{"compound": "N", "space_group": "P2₁, monoclinic", "system": "P = 4 GPa", "method": "HLE16", "calculated band gap [eV]": 6.9, "measured": "N2 (Pa-3): optical gap = 8.5 eV (film, 6 K, VUV absorption)"}
{"compound": "stibivanite-2M (Sb₂VO₅)", "system": "treated as non-magnetic", "method": "hybrid DFT (HSE06)", "calculated band gap [eV]": 0.0}
{"compound": "K₂SI₃Br₃", "space_group": "Fmm2, orthorhombic", "system": "(001) biaxial strain, ε = +2.4%", "method": "DFT (LDA)", "calculated band gap [eV]": 0.0}
{"compound": "Hf₆PtAl₂", "space_group": "P6̄2m, hexagonal", "system": "+1.6% strain along the [11̄00] axis, no transverse cell relaxation", "method": "DFT (LDA)", "calculated band gap [eV]": 0.0}
{"compound": "Mn₂Ag₂AsS₆", "space_group": "C2, monoclinic", "method": "hybrid DFT (HSE06)", "calculated band gap [eV]": 0.0}
{"compound": "Au₅Sn", "space_group": "R32, rhombohedral", "system": "(112̄0) biaxial strain, ε = -4.5%", "method": "DFT-PBEsol", "calculated band gap [eV]": 0.0, "measured": "unstrained Au5Sn (R32): band gap = 0 eV (a metal, no gap)"}
{"compound": "CoPt₃", "space_group": "I4/mmm, tetragonal", "method": "HISS", "calculated band gap [eV]": 0.0}
{"compound": "Co₂AgGe₄", "space_group": "R3̄m, rhombohedral", "method": "DFT-PBEsol", "calculated band gap [eV]": 0.0}